Calculated properties

filled skutterudite PrRu4P12 / MS2 / heat of formation: -0.66 eV per atom
Cu2SnS3 in Cc / DFT (PBEsol) / lattice parameter along the a axis: 6.592 Å / lattice parameter b: 11.413 Å / length of lattice vector c: 6.615 Å / angle β between lattice vectors a and c: 109.68 °; vs experiment: a = 6.65, b = 11.53, c = 6.66 Å (powder, on the paper's own axes)
galena (PbS) in #225, lattice parameters and atomic positions from r2SCAN+rVV10 / QSGW / calculated energy gap: 1.07 eV; vs experiment: band gap 0.4 eV (bulk)
tetragonal CsAuI3 perovskite in #139 / DFT (r2SCAN) / heat of formation: -0.84 eV per atom